Simulation summary

revPBE run on C14 TiMn2 finished: formation energy from the elements = -0.25 eV/atom [expt.: formation enthalpy -87 kJ/mol, or -0.3 eV per atom (give or take 0.023, at 298 K, by drop calorimetry)]
RPBE run on RhSb3 (Im-3) finished: K0 = 82 GPa [expt.: bulk modulus 95 GPa (skutterudite)]
DFT (PBEsol) run on Ca3Al2Si3O12 garnet finished: high-frequency relative permittivity = 3.28
PBE0 run on CsSbS2 (P2_1/c), cell and ions relaxed in r2SCAN+rVV10 finished: calculated Eg = 3.29 eV